First-principles data

Within PBEsol, LaAgZn₂Si (lanthanum silver zinc silicide) (Imm2, No. 44) is found to have a cell volume per atom of 19.0 Å³/atom.

Cl (C2/m) was studied in PET-OMAD-S+D3(BJ) (machine-learned potential), where its cell volume per atom equals 24.8 Å³/atom. When Cl (Cmce) is measured, the volume is 27.89 Å³/atom (55 K, diffraction).

the Ti-Ta-Sn compound Ti₂TaSn (P4₂/mmc, No. 131) was studied in SevenNet-l3i5 (machine-learned potential), where its cell volume per atom equals 18.4 Å³/atom.

delafossite CuLaO₂ ((112̄0) in-plane biaxial strain of -3%) was studied in vdW-DF, where its cell volume per atom equals 18.6 Å³/atom. As measured, unstrained CuLaO2 (R-3m) has a volume of 18.10 Å³/atom (diffraction).

In₃AsSb₂ (P3̄m1, No. 164) (P3m1 atomic arrangement with 33% mixed pairs) was studied in r2SCAN (remark: doubtful: a label or description may not fit the structure that was computed), where its cell volume per atom equals 26.5 Å³/atom.

Nb8Au (I4/mmm) (+2% biaxial strain in the (001) plane) was studied in GFN1-xTB (tight binding), where its cell volume per atom equals 18.3 Å³/atom.

Within MACE-MPA-0 (machine-learned potential), the V-Mo-Cr compound V₃Mo₂Cr₄ (P3̄m1, No. 164) is found to have a cell volume per atom of 13.1 Å³/atom.

Within PBEsol, Ni₄AsN₇ (R3, No. 146) is found to have a cell volume per atom of 9.1 Å³/atom.

Within HSE06, La₄Ni₃PtO₁₀ (lanthanum nickel platinum oxide) (P1̄, No. 2) is found to have a cell volume per atom of 13.1 Å³/atom.

Within r2SCAN, V₃Cr₃Ge₂ (vanadium chromium germanide) (R32, No. 155) is found to have a cell volume per atom of 12.4 Å³/atom.

Within MACE-MPA-0 (machine-learned potential), the Co-Ag-Cu compound CoAg₂Cu₃ (P3m1, No. 156) is found to have a cell volume per atom of 14.1 Å³/atom.

the Ru-Pt-Ni compound Ru₆PtNi₂ (P3̄m1, No. 164) (pressure: 1.5 GPa) was studied in PET-OMat-S (machine-learned potential), where its cell volume per atom equals 13.4 Å³/atom.

Within PBEsol, Cd₂Ag₂ScLaAs₄ (P3m1, No. 156) is found to have a cell volume per atom of 21.9 Å³/atom.

VWMoMn (P42/mmc) (+1% uniaxial strain along [001]) was studied in MACE-MPA-0 (machine-learned potential), where its cell volume per atom equals 14.4 Å³/atom.

Within rev-vdW-DF2, Ga₂B₂N₃As (Imm2, No. 44) is found to have a cell volume per atom of 11.9 Å³/atom.

Sc2MnCuAl4 (Amm2) was studied in SevenNet-l3i5 (machine-learned potential), where its cell volume per atom equals 16.4 Å³/atom.